Simulation summary

Sn3STe2 (I4/mmm); MACE-MPA-0 (machine-learned potential); V/N 30.2 Å³ per atom
Bi2O6W (Cmce), +1% uniaxial strain parallel to [001]; PET-OMat-S (machine-learned potential); V/N 14.1 Å³ per atom; vs lab value: unstrained Bi2O6W (Pca21): volume = 13.55 Å³/atom (diffraction)
MgPtTiO4 (Imma), +2% uniaxial strain along [001]; MACE-MPA-0 (machine-learned potential); V/N 12.2 Å³ per atom
In2GaAlS6 (R3); SevenNet-0 (machine-learned potential); V/N 20.4 Å³ per atom